Simulation summary

When Bi_Se in tetragonal BaTeSe2 in P4mm (doped with 3.12% bismuth) is calculated with mBEEF (remark: doubtful), the density of electronic states g(E) within roughly 0.4 eV on either side of the Fermi level is 0.228 states/eV per atom. We ran PBEsol on P_N in tetragonal manganese mononitride (MnN) in I4/mmm (on 1 of 16 sublattice sites) and found that its density of electronic states g(E) within roughly 0.4 eV on either side of the Fermi level is 0.549 states/eV per atom, its DOS spin polarization near EF is -0.33 % and its largest local magnetic moment (spin contribution) is 2.876 μB. We ran r²SCAN+SOC on Au_Nb in A15 niobium stannide in Pm-3n (on 1 of 24 sublattice sites) and found that its density of electronic states g(E) within roughly 0.4 eV on either side of the Fermi level is 0.869 states/eV per atom. We ran PBEsol on Ge_Al in orthorhombic Ca5Ag2Al in Fmmm (on 1 of 4 sublattice sites) and found that its density of electronic states g(E) within roughly 0.4 eV on either side of the Fermi level is 0.695 states/eV per atom. We ran r²SCAN+rVV10 on a neutral In vacancy (site 1 of 2) in CrAu12In3 in P4/mmm (32-atom cell) and found that its density of electronic states g(E) within roughly 0.4 eV on either side of the Fermi level is 0.341 states/eV per atom, its DOS spin polarization near EF is -1.56 % and its largest local magnetic moment (spin contribution) is 4.023 μB. When triclinic La6BiSb3Te2 in P-1 is calculated with HISS, the density of electronic states g(E) within roughly 0.4 eV on either side of the Fermi level is 0.298 states/eV per atom. We ran r2SCAN on orthorhombic Mn2ZrCSi in Cmcm and found that its density of electronic states g(E) within roughly 0.4 eV on either side of the Fermi level is 0.504 states/eV per atom, its DOS spin polarization near EF is -3.30 % and its largest local magnetic moment (spin contribution) is 1.550 μB. In the lab, CrB2 (P6/mmm) shows an ordered moment of 0.5 μB (hexagonal C32 (AlB2-type), single crystal, for Cr, neutron scattering). When AlB2-type chromium diboride is calculated with PBEsol+SOC, the density of electronic states g(E) within roughly 0.4 eV on either side of the Fermi level is 0.721 states/eV per atom, the largest local magnetic moment (spin contribution) is 1.167 μB and the magnitude of the largest atomic orbital magnetic moment is 0.018 μB. When Sn_As in tetragonal Ca2ZnNAs in P4/mmm (on 1 of 6 sublattice sites) is calculated with BEEF-vdW, the density of electronic states g(E) within roughly 0.4 eV on either side of the Fermi level is 0.132 states/eV per atom. We ran rev-vdW-DF2 on Cd_Cu (site 1 of 2) in monoclinic Cu3AsS3Se in Cm (on 1 of 12 sublattice sites) and found that its density of electronic states g(E) within roughly 0.4 eV on either side of the Fermi level is 0.296 states/eV per atom. We ran LDA on monoclinic Sr2SnRuO6 in C2/m and found that its density of electronic states g(E) within roughly 0.4 eV on either side of the Fermi level is 0.410 states/eV per atom, its DOS spin polarization near EF is -64.88 % and its largest local magnetic moment (spin contribution) is 1.348 μB. When neutral V_Al in trigonal Y3CuAl3Ge2 in P31m (27-atom simulation cell) is calculated with r2SCAN, the density of electronic states g(E) within roughly 0.4 eV on either side of the Fermi level is 0.413 states/eV per atom. When Hf8CN5 in P1 is calculated with PBEsol, the density of electronic states g(E) within roughly 0.4 eV on either side of the Fermi level is 0.462 states/eV per atom. When neutral V_Ti in tetragonal TiMo5Pt2 in P-4m2 (32-atom simulation cell) is calculated with HSE06, the density of electronic states g(E) within roughly 0.4 eV on either side of the Fermi level is 0.719 states/eV per atom. When neutral V_Cu (site 2 of 3) in monoclinic MgCu9In2 in C2/m (36-atom simulation cell) is calculated with PBEsol, the density of electronic states g(E) within roughly 0.4 eV on either side of the Fermi level is 0.369 states/eV per atom. When Re substituting for Co in L12 TaCo3 in Pm-3m (1 in 24) is calculated with r2SCAN (remark: doubtful: a missing or small moment may come from starting with too little spin, or none), the density of electronic states g(E) within roughly 0.4 eV on either side of the Fermi level is 0.836 states/eV per atom. We ran r2SCAN on Ag_Pd (12-fold site) in tetragonal Pd5ZnSe in P4/mmm (on 1 of 20 sublattice sites) and found that its density of electronic states g(E) within roughly 0.4 eV on either side of the Fermi level is 0.317 states/eV per atom. When Au_Ru in cubic WRu12 in Im-3 (on 1 of 24 sublattice sites) is calculated with PBEsol, the density of electronic states g(E) within roughly 0.4 eV on either side of the Fermi level is 1.082 states/eV per atom. We ran r2SCAN on Ta substituting for Yb in YbOs2 in P63/mmc (1 in 12) (remark: doubtful) and found that its density of electronic states g(E) within roughly 0.4 eV on either side of the Fermi level is 2.797 states/eV per atom. We ran MS1 on orthorhombic La2Pd5Pt7Sb2 in Fmm2 and found that its density of electronic states g(E) within roughly 0.4 eV on either side of the Fermi level is 0.377 states/eV per atom. We ran HSE06 on Nb12InSb3 in Pmmm and found that its density of electronic states g(E) within roughly 0.4 eV on either side of the Fermi level is 0.761 states/eV per atom. When neutral C_i in orthorhombic ordered Si1.5Ge0.5C in Pmn2_1 (24-atom simulation cell) is calculated with LDA, the density of electronic states g(E) within roughly 0.4 eV on either side of the Fermi level is 0.144 states/eV per atom. We ran r2SCAN on neutral V_Pd (site 3 of 4) in orthorhombic TiMoPd6 in Pmm2 (32-atom simulation cell) and found that its density of electronic states g(E) within roughly 0.4 eV on either side of the Fermi level is 0.654 states/eV per atom. We ran r2SCAN on ZnSc2Ni in P4/mmm and found that its density of electronic states g(E) within roughly 0.4 eV on either side of the Fermi level is 0.631 states/eV per atom. When Sn substituting for Ga in a sheet of Ni3GaTe2 (25% Sn) is calculated with HSE12s, the density of electronic states g(E) within roughly 0.4 eV on either side of the Fermi level is 0.408 states/eV per atom. We ran r²SCAN+D3(BJ) on trigonal ordered PtSe1.8Te0.2 in P3m1 and found that its density of electronic states g(E) within roughly 0.4 eV on either side of the Fermi level is 0.241 states/eV per atom. We ran r²SCAN+rVV10 on Li substituting for Ag (site 1 of 4) in Ba3Ag8 in Immm (1 in 24) and found that its density of electronic states g(E) within roughly 0.4 eV on either side of the Fermi level is 0.372 states/eV per atom. We ran PBEsol on neutral V_Ge in rhombohedral LaAgAl4Ge2 in R-3m (32-atom simulation cell) and found that its density of electronic states g(E) within roughly 0.4 eV on either side of the Fermi level is 0.297 states/eV per atom. We ran revTPSS on neutral P_i in trigonal BaYPt2P2 in P-3m1 (24-atom simulation cell) and found that its density of electronic states g(E) within roughly 0.4 eV on either side of the Fermi level is 0.378 states/eV per atom. We ran r²SCAN+SOC on a neutral Ba vacancy in Ba2Ag4Bi3Sb in P-4m2 (30-atom cell) and found that its density of electronic states g(E) within roughly 0.4 eV on either side of the Fermi level is 0.359 states/eV per atom. We ran LDA on neutral V_Se (site 2 of 3) in monoclinic Cr7Se8 in C2/m (30-atom simulation cell) and found that its density of electronic states g(E) within roughly 0.4 eV on either side of the Fermi level is 0.575 states/eV per atom, its DOS spin polarization near EF is 5.14 %, its total spin moment per cell is 8.114 μB and its largest local magnetic moment (spin contribution) is 3.739 μB. We ran r²SCAN+SOC on a neutral Pt vacancy (next to 3 Se and 3 Te) in PtSeTe in P-3m1 (36-atom cell) and found that its density of electronic states g(E) within roughly 0.4 eV on either side of the Fermi level is 0.332 states/eV per atom.